Simulation summary

Crystal & Space group & Case & experimental value & Method & Remark & Result \\
\hline
As$_2$O$_8$SrTi & C2/c & - & - & r2SCAN & - & mean As-site bond distance (CN = 4) 1.695 angstrom \\
rubidium thallium chloride Rb$_{2}$TlCl$_{5}$ & I4mm, #107 & on the lattice of Cs2TlCl5 & - & PBEsol & - & photon energy at which the absorption coefficient reaches 10 μm⁻¹ 2.903 eV; R at 589 nm 10.30 %; index of refraction n for 589 nm light 1.945; extinction coefficient k at 589 nm 0.000; index of refraction n for 193 nm light 1.998; extinction coefficient k at 193 nm 0.252 \\
Zr-Al compound Zr$_{5}$Al$_{3}$ & I4/mcm, #140 & - & formation enthalpy = -384 kJ/mol (Knudsen effusion) & PBEsol & - & formation energy per atom -0.38 eV/atom \\
Pb$_{3}$GeO$_{8}$ & P2, #3 & - & - & M06-2X & - & computed E$_{g}$ (direct) 4.073 eV \\
Pb2KCuS2F2 & P-4m2 & - & - & SevenNet-0 (machine-learned potential) & - & cell volume per atom 20.9 Å3/atom \\
scheelite SrWO$_{4}$ & I4$_{1}$/a, #88 & -3% uniaxial strain along [110] & - & HSE06 & - & computed band gap 6.05 eV \\
NiAs-type NbS & P6$_{3}$/mmc, #194 & -3% uniaxial strain along [1-100] & - & HSE06 & - & electronic density of states near the Fermi level (within about 0.2 eV) 0.534 states/eV per atom; average v$_{F}$ 6.696 10⁵ m/s; E$_{strained}$ − E$_{unstrained}$ 7.643 meV/atom; uniaxial stress (+ tensile, − compressive) -5.841 GPa \\
lanthanum copper titanium sulfide La$_{3}$CuTiS$_{7}$ & P6$_{3}$, #173 & - & - & vdW-DF3-opt2 & doubtful: it includes the strain energy of another functional's geometry & formation energy per atom -1.94 eV/atom \\
Cs$_{2}$SnBrCl$_{3}$I$_{2}$ & Cm, #8 & - & - & LDA & doubtful: it includes the strain energy of another functional's geometry & formation energy per atom -1.61 eV/atom \\
Mg$_{4}$SnSiO$_{8}$ & P3m1, #156 & -2% uniaxial strain along [1-100] & - & HSE03 & - & computed band gap 4.53 eV \\
trirutile MgBi$_{2}$O$_{6}$ & - & - & - & SevenNet-l3i5 (machine-learned potential) & - & cell volume per atom 13.4 Å3/atom \\
4H-Ge & - & +3% uniaxial strain along [0001], other dimensions held & - & LDA & - & E$_{strained}$ − E$_{unstrained}$ 9.319 meV/atom; uniaxial stress (+ tensile, − compressive) 4.312 GPa \\
V2Pt2Se5Te3 & P3m1 & - & - & rVV10+SOC & doubtful: the average over energy may be far from the value at the Fermi level itself, and can even change the other way & electronic density of states near the Fermi level (within about 0.4 eV) 0.600 states/eV per atom \\
iron gallium carbide Fe$_{2}$GaC & P6$_{3}$/mmc, #194 & - & - & PBEsol & not the ground state; without LO-TO splitting & highest phonon wavenumber at q = 0 (without LO–TO splitting) 659 1/cm \\
ordered Sr$_{0.25}$Ca$_{0.75}$Au & P3m1, #156 & - & - & HSE06 & - & bulk modulus K 27 GPa \\
Cd6S2SeTe3 & Cm & -2% biaxial strain in the (001) plane & - & r2SCAN & - & hole effective mass m$_{h}$* harmonically averaged over directions 0.236 mₑ; E$_{strained}$ − E$_{unstrained}$ 4.525 meV/atom; mean biaxial stress (tension positive) -1.100 GPa \\
iron cobalt boride FeCo$_{3}$B$_{4}$ & Pm, #6 & -1.5% uniaxial strain along [010] & - & PBEsol & - & electronic density of states near the Fermi level (within about 0.2 eV) 0.535 states/eV per atom; spin polarisation near the Fermi level -41.87 %; highest spin moment of any atom 0.851 Bohr magnetons; E$_{strained}$ − E$_{unstrained}$ 1.731 meV/atom; uniaxial stress (+ tensile, − compressive) -4.986 GPa \\
scandium tin tantalum oxide ScSn$_{2}$TaO$_{6}$ & Fm$\bar{3}$m, #225 & - & - & TPSS & - & hole effective mass m$_{h}$* harmonically averaged over directions 0.383 mₑ \\
AuCu$_2$Te$_6$ & P$\bar{3}$1m & - & - & HSE06 & without LO-TO splitting & highest phonon wavenumber at q = 0 (without LO–TO splitting) 161 1/cm \\
tantalum chromium tungsten nitride Ta$_{4}$CrW$_{3}$N$_{4}$ & I4mm, #107 & +3% biaxial strain in the (001) plane & - & LAK & - & computed band gap 0.00 eV \\
Cd$_{2}$Zn$_{3}$Se$_{3}$Te$_{2}$ & R3m, #160 & at 0.5 GPa & - & HSE06 & - & computed band gap 0.87 eV \\
V-Ta-Mn compound V$_{6}$TaMn & Cmmm, #65 & - & - & PET-OMat-S (machine-learned potential) & without LO-TO splitting & highest phonon wavenumber at q = 0 (without LO–TO splitting) 288 1/cm \\
Mo2Co3Si4 & Imm2 & - & - & MACE-MPA-0 (machine-learned potential) & - & isotropic shear modulus μ (Hill approximation) 76.96 GPa; E$_{Hill}$ 204.7 GPa; polycrystalline Poisson's ratio ν (Hill average) 0.330; longitudinal sound velocity v$_{l}$ (polycrystalline) 6.920 km/s; polycrystalline transverse sound velocity 3.484 km/s; Θ$_{D}$ (elastic) 482.6 K \\
In$_{2}$Al$_{6}$Sb$_{5}$As$_{3}$ & P3m1, #156 & - & - & PBEsol & - & formation energy per atom -0.15 eV/atom \\